- calcite CaCO3: PBE0@PBE calculated band gap 7.9 eV
- MoCu [P4/nmm, #129]: PBEsol volume 14 Å³/atom
- Ti2W3CN4 [P3m1]: PET-MAD-S 1.6 (machine-learned potential) bulk modulus 274 GPa
- TiMoS4 [P-6m2, #187], -4.5% isotropic strain within the (0001) plane: GFN1-xTB (tight binding) (remark: doubtful: it relaxed to a cell whose proportions differ from the given one's by over 8%) calculated smallest direct gap 0.516 eV
- GeSi2O6 [C2], +2.4% biaxial strain in the (001) plane: PBEsol (remark: doubtful) hole mass (harmonic mean over directions) 3.323 m_e
- ordered VTa0.5Nb0.5O4 [C222, #21], ε_biax = -4.5% in the (001) plane, all other strains zero: PBE calculated band gap 0.0 eV
- ordered Ga0.5Al0.5P [P3m1, #156]: SCAN (remark: without LO-TO splitting) top optical phonon 439 cm-1
- Nb2CN [R-3m, #166]: r2SCAN density 7.942 g/cm³, mean distance to the nearest neighbour 2.201 Å
- ZrWSe4 [Pc, #7]: r2SCAN energy of formation -0.7 eV/atom
- ordered Ga0.25Al0.75As [Pm, #6], [001]–[100] shear strain: +1.5%: PBEsol+D3(BJ) mean electron mass 0.10 m_e
- cubic BaZrO3 [Pm-3m, #221], external pressure of 1.5 GPa: PBEsol volume 14 Å³/atom; vs experiment: BaZrO3 (Pm-3m) at ambient pressure: volume 14.73 Å³/atom (diffraction)
- LiFeAs [P4/nmm, #129]: PBEsol energy of formation -0.5 eV/atom